Computed values

Co2FeGa (Fm-3m, #225) (compare: elements) was studied in LDA, where its volume in LDA equals 10.80 Å³ per atom, its formation energy in LDA equals -0.191 eV per atom and its largest moment on an atom in LDA equals 2.63 μB. Experimentally, it has a volume of 11.80 Å³/atom (diffraction) and a formation enthalpy of -103 kJ/mol (give or take 0.027, at 298 K, by direct synthesis calorimetry). Zr2Ta3Ge4 (P21/c, #14) (compare: elements) was studied in LDA, where its volume in LDA equals 16.70 Å³ per atom and its formation energy in LDA equals -0.708 eV per atom. HgCo2S4 (Fd-3m, #227) (compare: mixture) was studied in LDA, where its volume in LDA equals 16.06 Å³ per atom and its formation energy in LDA equals -0.485 eV per atom.